r²SCAN predicts that RbTi3NbO9 (Pmn21) has a density of 4.24 g/cm³, an energy above competing phases of 0 meV/atom and a cohesive energy of 6.47 eV/atom.

r²SCAN predicts that BaY4Si5O17 (P21/m) has a density of 4.16 g/cm³, an energy above competing phases of 0 meV/atom and a cohesive energy of 6.81 eV/atom.

r²SCAN predicts that hexagonal Mn3Sn (P63/mmc) has a volume of 16 Å³/atom. When it is measured, the volume is 15.77 Å³/atom (diffraction).

r²SCAN predicts that the (001) facet of TiMoN2 (Pmmn) (remark: on (001), next to Mo) has a barrier to splitting adsorbed H2O in r2SCAN of 0.58 eV, an energy of H2O's fragments side by side in r2SCAN of -1.86 eV and a transition-state energy for splitting H2O in r2SCAN of -0.183 eV.

HSEsol gives CaHg3Cd8S12 (P1) a net magnetic moment of 0.0 μB/atom.

r²SCAN predicts that Mn4Fe2Ga3 (P-3m1) has a formation energy of -0.1 eV/atom.

r2SCAN+rVV10 gives NaHf3Te6 (C2/m) a shear modulus of 18 GPa and a Young's modulus of 43 GPa.

r2SCAN+rVV10 predicts that the (101) facet of MgCdGe2As4 (I-4) has a surface energy of 0.8 J/m2.

r²SCAN gives the (11-21) facet of MnRuAs (P-62m) a surface energy of 1.3 J/m2.

r²SCAN predicts that the (10-12) facet of Nb2CP (P63/mmc) has a work function of 3.5 eV.

r2SCAN+rVV10 predicts that the (100) surface of (XeF2)8(PF5)(IF5)7 (I4) has a surface energy of 0.2 J/m2.

r²SCAN gives a neutral Sn vacancy in BaPt2SnBi (P21/m) (Sn-rich) a formation energy of 2.1 eV.

r²SCAN predicts that FePdSb6 (Pn-3) has a net magnetic moment of 0.0 μB/atom.

the study of adsorption in HSE06 (starting from r2SCAN+rVV10's structures) gives the (0001) facet of Bi2GeTe4 (R-3m) (slab: large) an adsorption energy of H by HSE06 of 1.29 eV.

DD-RSH-CAM with spin-orbit coupling predicts that CaGeSe2 (R-3m) has a calculated band gap of 2.0 eV.

r²SCAN gives KCuPdSe5 (P21/m) a shear modulus of 14 GPa and a Young's modulus of 36 GPa.